compound & symmetry & method & mean atomic volume [Å³ per atom] & experiment \\
\hline
Ti6Si2B & No. 189 & r2SCAN+rVV10 & 14.5 & volume = 14.86 Å³/atom (diffraction) \\
Cs2Mo3As3 & No. 187 & r2SCAN+rVV10 & 27.8 & - \\
Nb3AsTe3 & No. 176 & r²SCAN & 24.4 & - \\
La3CoN & Pnma & r²SCAN & 23.6 & - \\
KTbTl4Pb2 & No. 139 & r²SCAN & 28.8 & - \\
TlAs & R-3m & r²SCAN & 26.8 & - \\
AgNO3 & No. 15 & r2SCAN+rVV10 & 11.9 & AgNO3 (Pbca): volume = 12.97 Å³/atom (diffraction) \\
Nb6AlTe & No. 129 & r²SCAN & 19.3 & - \\
HfZrF8 & No. 5 & rev-vdW-DF2 & 11.5 & - \\
YB3O6 & No. 29 & r2SCAN+rVV10 & 8.4 & - \\
LiScAl2 & No. 216 & r²SCAN & 16.9 & - \\
In3AlSe6 & No. 6 & r2SCAN+rVV10 & 26.5 & - \\
HgSiF6 & R-3 & r²SCAN & 12.5 & - \\
LiLu3O4 & No. 221 & r²SCAN & 11.9 & - \\
Li2LuNi & No. 63 & r²SCAN & 20.1 & - \\
LaTi2O5F & No. 62 & r²SCAN & 12.3 & - \\
LuMgInGa & No. 47 & GGA-PBEsol & 20.6 & - \\
ScNb3H8 & No. 221 & r²SCAN & 8.1 & - \\
NaHF2 & Pnnm & HSE & 11.3 & NaHF2 (R-3m): volume = 11.98 Å³/atom (diffraction) \\
CaGaSiH & P3m1 & r²SCAN & 17.0 & volume = 17.26 Å³/atom (diffraction) \\
ZnCN2 & No. 131 & GGA-PBEsol & 12.8 & ZnCN2 (I-42d): volume = 13.16 Å³/atom (293 K, diffraction) \\
Ca(N3)2 & No. 12 & r²SCAN & 15.2 & - \\
TlSmS2 & No. 166 & r2SCAN+rVV10 & 26.9 & - \\
Cs4PbO3 & No. 4 & r2SCAN+rVV10 & 28.5 & volume = 29.84 Å³/atom (diffraction) \\
Ni3TlSnSe2 & No. 166 & r²SCAN & 17.8 & - \\
ZnGe2Se3 & No. 160 & r2SCAN+rVV10 & 23.1 & - \\
GaGe3Si6 & No. 119 & GGA-PBEsol & 21.1 & - \\
Lu2(NO2)Cl5 & No. 1 & rev-vdW-DF2 & 24.1 & - \\
AuPbSn & No. 216 & GGA-PBEsol & 26.2 & - \\
Rb2GeTe2S & No. 12 & r2SCAN+rVV10 & 37.3 & - \\
LiZn2BO4 & Pmn21 & r²SCAN & 9.5 & - \\
Rb6CdO4 & P63mc & r²SCAN & 22.5 & - \\